{"formula": "BaSrMgTeO6", "sg": "P4/nmm", "xc": "r2SCAN", "G [GPa]": 85, "E-modulus [GPa]": 210}
{"formula": "LiNdCu2P2", "sg": "P-3m1", "xc": "r2SCAN", "G [GPa]": 61, "E-modulus [GPa]": 150}
{"formula": "Cd2Zn2TeS3", "sg": "C2", "xc": "r2SCAN+rVV10", "G [GPa]": 22, "E-modulus [GPa]": 60}
{"formula": "DyZnAl", "sg": "P6_3/mmc", "xc": "r2SCAN", "G [GPa]": 59.8, "E-modulus [GPa]": 143}
{"formula": "Ba2Zr7O16", "sg": "R-3", "xc": "r2SCAN", "G [GPa]": 86, "E-modulus [GPa]": 224}
{"formula": "Y2V3O9", "sg": "P2_1", "xc": "r2SCAN+U", "G [GPa]": 87, "E-modulus [GPa]": 222}
{"formula": "Mn2VO3(PO4)", "sg": "Cm", "xc": "r2SCAN+U", "G [GPa]": 36, "E-modulus [GPa]": 96}
{"formula": "half-Heusler NbRuSb", "xc": "r2SCAN", "G [GPa]": 73, "E-modulus [GPa]": 194}
{"formula": "Ru3Pt", "sg": "P-6m2", "xc": "r2SCAN", "G [GPa]": 148, "E-modulus [GPa]": 384}
{"formula": "Sb2SiTe4", "sg": "R-3m", "xc": "r2SCAN+rVV10", "G [GPa]": 25, "E-modulus [GPa]": 60}
{"formula": "zinc blende indium monoantimonide", "sg": "F-43m", "xc": "r2SCAN", "G [GPa]": 22.5, "E-modulus [GPa]": 57.6, "lab value": "shear modulus 22.1 GPa (isotropic average of measured elastic constants), Young's modulus 61.9 GPa (zincblende, isotropic polycrystal average)"}
{"formula": "Ti4WC4", "sg": "I4/m", "xc": "r2SCAN", "G [GPa]": 157, "E-modulus [GPa]": 386}
{"formula": "potassium calcium fluorocarbonate", "sg": "P-6m2", "xc": "r2SCAN", "G [GPa]": 31, "E-modulus [GPa]": 80}
{"formula": "NaYCl4", "sg": "P-1", "xc": "r2SCAN+rVV10", "G [GPa]": 14, "E-modulus [GPa]": 36}
{"formula": "Y3FeAl3Si2", "sg": "P-62m", "xc": "PBEsol", "G [GPa]": 75.5, "E-modulus [GPa]": 181}
{"formula": "Mg2MnGa3", "sg": "Cmcm", "xc": "r2SCAN", "G [GPa]": 41, "E-modulus [GPa]": 102}
{"formula": "Ca2MoO4", "sg": "Pbca", "xc": "r2SCAN", "G [GPa]": 56, "E-modulus [GPa]": 149}
{"formula": "Ag2ZnSiTe4", "sg": "I-4", "xc": "r2SCAN", "G [GPa]": 17, "E-modulus [GPa]": 46}
{"formula": "YHfF7", "sg": "P2_1", "xc": "r2SCAN", "G [GPa]": 33, "E-modulus [GPa]": 82}
{"formula": "PdSbTe", "sg": "P2_13", "xc": "PBEsol", "G [GPa]": 37, "E-modulus [GPa]": 98}
{"formula": "Na2MgCl4", "sg": "Pbam", "xc": "r2SCAN+rVV10", "G [GPa]": 16, "E-modulus [GPa]": 41}
{"formula": "CsBaBr3", "sg": "R3c", "xc": "r2SCAN+rVV10", "G [GPa]": 3, "E-modulus [GPa]": 9}
{"formula": "Sr2CuO2Se", "sg": "P4/mmm", "xc": "r2SCAN", "G [GPa]": 45, "E-modulus [GPa]": 113}
{"formula": "Ba2Cu2VF12", "sg": "P-1", "xc": "r2SCAN+U", "G [GPa]": 21, "E-modulus [GPa]": 57}